Q: What does r2SCAN give for MgSc3O [Pm]?
A: The elastic modulus c46 is 9.7 GPa.

Task: estimate the r2SCAN result for Na2HfB2O6 [R-3].
Answer: electron DOS effective mass 0.73 m_0, Nc at 300 K 1.5e+19 cm^-3, energy separation to the next conduction band 0.42 eV, effective hole mass 3.4 m_0, hole DOS effective mass 9.0 m_0 and valence band effective density of states Nv at 300 K 6.7e+20 cm^-3

Task: estimate the r2SCAN result for NdFeSi2 [Cmcm].
Answer: volume 17.7 A^3/atom
Experiment gives it a volume of 17.18 Å³/atom (diffraction).

Q: What does r2SCAN give for Ir2NiGe4 [C2/m]?
A: The volume is 16.6 A^3/atom.

Q: What does r2SCAN+rVV10 give for Zr2CrIn2Se6 [C2/m]?
A: The shear modulus is 17.6 GPa, the Young's modulus is 45.4 GPa, the Poisson's ratio is 0.29, the ρ_calc is 5.47 g/cm3, the bulk modulus B is 35.2 GPa and the A^U is 2.1.

Q: What does r2SCAN+rVV10 give for K3Sc3HfTe8 [R-3m]?
A: The absolute value of eQV_zz/h at the scandium nucleus is 3.12 MHz, the max. NQR freq. (Sc) is 0.642 MHz, the EFG tensor eigenvalue Vzz for Hf is -2.33 ×10²¹ V/m², the ηQ(Hf) is 0.00, the absolute value of eQV_zz/h at the hafnium nucleus is 190 MHz and the max. NQR freq. (Hf) is 40.7 MHz.

Q: What does r2SCAN give for InMgYSr [F-43m]?
A: The volume-normalized absorption cross section of a small nanosphere in water (400–700 nm) is 20 μm²/μm³ and the volume-normalized absorption cross section of a small nanosphere in water (700–1350 nm) is 6.2 μm²/μm³.

Q: What does r2SCAN give for KTlCr2O8 [P-3]?
A: The ΔE(VB1–VB2) is 0.00 eV.

Q: What does r2SCAN give for Fe2Zr3Si4 [C2/m]?
A: The total magnetic moment per atom is 0.00 Bohr magnetons per atom.

Task: estimate the r2SCAN+rVV10 result for NiGeS3 [Amm2].
Answer: absolute value of eQV_zz/h at the germanium nucleus 6.86 MHz and max. NQR freq. (Ge) 1.11 MHz

Task: estimate the r2SCAN result for Sn2NiMg [Cmmm].
Answer: calculated electronic band gap 0.00 eV

Task: estimate the r2SCAN+U result for cubic VSrO3.
Answer: K/μ 1.90, longitudinal sound velocity 7.77 km/s, shear wave velocity 4.32 km/s, mean sound velocity vm 4.81 km/s, Debye temperature 637 K and glass limit of κ_lat 1.8 W/m-K